Simulation summary

HSE06 run on CrIr₂, thin (001)-oriented layer, thickness ≈ 8 Å, indexed as {0001} in the underlying hexagonal cell finished: computed band-gap energy = 0.00 eV
LDA run on (110) ScTi₄Rh₅ surface (P4/mmm, tetragonal), 8.4-Å-thick slab finished: computed band-gap energy = 0.00 eV
HSE06 run on BaGa₂B₂O₇ (R32, rhombohedral) finished: computed band-gap energy = 5.70 eV
r²SCAN+D3(BJ) run on (110) MgScCu₂ surface (Fm3̄m, cubic), 6.7-Å-thick slab finished: computed band-gap energy = 0.00 eV
rVV10 run on HfZr₂PdNiCuAl₃ (Pm, monoclinic) finished: computed band-gap energy = 0.00 eV
HSE06 run on Ba3GeO (I4/mcm) finished: computed band-gap energy = 0.31 eV; vs measured: Ba3GeO (Pnma): optical gap = 0.58 eV (at an unstated temperature, by diffuse reflectance, on a polycrystal)
HSE06@PBE run on AlGa2N3 (Cmc21), (100) surface, 14.2 Å film finished: computed band-gap energy = 3.63 eV; vs measured: AlGa2N3 (alloy, P63mc): band gap = 4.09 eV (film, photoluminescence peak)
HSEsol run on (100) Sc₂Pt₅Zn surface (Pbam, orthorhombic), 13.9-Å-thick slab finished: computed band-gap energy = 0.00 eV